Computed values

Q: What does r2SCAN+rVV10 give for In2CoCuSe5 (P21/c)?
A: The volume is 23.1 Å³ per atom.

Q: What does r2SCAN meta-GGA give for Os3Fe6ScY2B6 (R-3m)?
A: The volume is 11.9 Å³ per atom.

Task: estimate the r2SCAN+U result for VOF (vanadium(III) oxyfluoride) (P21/c).
Answer: volume 11.0 Å³ per atom

Task: estimate the r2SCAN meta-GGA result for Zn3BN3 (P-6).
Answer: volume 11.8 Å³ per atom

Task: estimate the r2SCAN meta-GGA result for Hf3Si5 (Cmcm).
Answer: volume 16.4 Å³ per atom

Q: What does r2SCAN meta-GGA give for MoZn3O6 (Pa-3)?
A: The volume is 12.1 Å³ per atom.

Task: estimate the r2SCAN meta-GGA result for RhScSrS4 (P21/m).
Answer: volume 22.6 Å³ per atom

Q: What does DFT (PBEsol) give for Al6Ni4Mn (Immm)?
A: The volume is 12.6 Å³ per atom.

Q: What does r2SCAN+rVV10 give for MoGe3P5 (P-1)?
A: The volume is 18.4 Å³ per atom.

Q: What does r2SCAN meta-GGA give for LiAlTiO4 (Imma)?
A: The volume is 9.8 Å³ per atom.

Task: estimate the r2SCAN+rVV10 result for WS4 (P1).
Answer: volume 23.4 Å³ per atom

Q: What does r2SCAN+rVV10 give for BiTh3Sb3 (R3c)?
A: The volume is 30.4 Å³ per atom.

Q: What does r2SCAN+U give for Zn2GeO4 (I-42d)?
A: The volume is 12.0 Å³ per atom.
In experiments on Zn2GeO4 (R-3), the volume is 13.41 Å³/atom (diffraction).

Q: What does r2SCAN+U give for InFeZnO4 (P21/c)?
A: The volume is 11.9 Å³ per atom.

Q: What does r2SCAN+rVV10 give for CoMgSb6 (Pmmm)?
A: The volume is 26.7 Å³ per atom.

Task: estimate the r2SCAN meta-GGA result for Al2FeMn (Pmmm).
Answer: volume 13.2 Å³ per atom